When Nb₂Ru₄Zn₃ (P-3m1) is calculated with r2SCAN, the volume is 14 Å^3/atom.
We ran r2SCAN on Na6PuO6 (R-3) and found that its volume is 14 Å^3/atom.
We ran r2SCAN on HfZn₁₂ (I4/mmm) and found that its volume is 14 Å^3/atom.
We ran r2SCAN+rVV10 on C₁₁H₁₄OS (P-1) and found that its volume is 9 Å^3/atom.
When Ba2Sr3 (R-3m) is calculated with r2SCAN, the volume is 61 Å^3/atom.
When Zr6AgBi2 (P-62m) is calculated with r2SCAN, the volume is 23 Å^3/atom.
We ran r2SCAN on CsAcO₂ (P6₃/mmc) and found that its volume is 23 Å^3/atom.
When Ca₃Am₂Sb₃O₁₄ (C2/m) is calculated with r2SCAN, the volume is 13 Å^3/atom.
When La₇YCo₃ (P3m1) is calculated with r2SCAN, the volume is 32 Å^3/atom.
When CrV₃S₆ (P6₃22) is calculated with r2SCAN, the volume is 16 Å^3/atom.
We ran r2SCAN on In₃O₄ (Fd-3m) and found that its volume is 14 Å^3/atom.
When Cu₈O₇ (I-4m2) is calculated with r2SCAN+U, the volume is 11 Å^3/atom.
When CrFeGe2 (P21) is calculated with r2SCAN, the volume is 13 Å^3/atom.
When CaPtRhO6 (P-31c) is calculated with r2SCAN, the volume is 13 Å^3/atom.
When AcAg₃F₈ (Cm) is calculated with r2SCAN, the volume is 17 Å^3/atom.
When RaPoO₃ (P2₁/m) is calculated with r2SCAN+rVV10, the volume is 20 Å^3/atom.
When RbIn₄ (I4/mmm) is calculated with r2SCAN, the volume is 31 Å^3/atom.
When Y₁₁Mg₉Pd₄ (Cmmm) is calculated with r2SCAN, the volume is 25 Å^3/atom.
When La₃PdSi₃ (Imm2) is calculated with r2SCAN, the volume is 25 Å^3/atom.
We ran r2SCAN+rVV10 on CsCrP₂Se₇ (C2) and found that its volume is 29 Å^3/atom.
When HoNi₂Ge₂ (I4/mmm) is calculated with r2SCAN, the volume is 16 Å^3/atom.
When BaNb₃O₇N (Cm) is calculated with r2SCAN, the volume is 15 Å^3/atom.
We ran r2SCAN+rVV10 on AgScCl₄ (C2/m) and found that its volume is 24 Å^3/atom.
When BaHgO₂ (P6₃22) is calculated with r2SCAN, the volume is 21 Å^3/atom. In experiments on it, the volume is 20.59 Å³/atom (diffraction).
When Zr2Cr4Zn3N3 (C2/c) is calculated with r2SCAN, the volume is 13 Å^3/atom.
We ran r2SCAN on MgRhPdGa (F-43m) and found that its volume is 14 Å^3/atom.
When PaHSe (P-6m2) is calculated with r2SCAN, the volume is 18 Å^3/atom.
We ran r2SCAN+rVV10 on TlZnSnBr5 (C2/c) and found that its volume is 34 Å^3/atom.
We ran r2SCAN on CaMnFeAs₂ (I-4m2) and found that its volume is 19 Å^3/atom.
When Ca₆AuIn₅ (Cmmm) is calculated with r2SCAN, the volume is 27 Å^3/atom.
When ZrNi₂P₂ (P-3m1) is calculated with r2SCAN, the volume is 14 Å^3/atom.
When Mg2Zn2Al3 (C2/m) is calculated with r2SCAN, the volume is 18 Å^3/atom.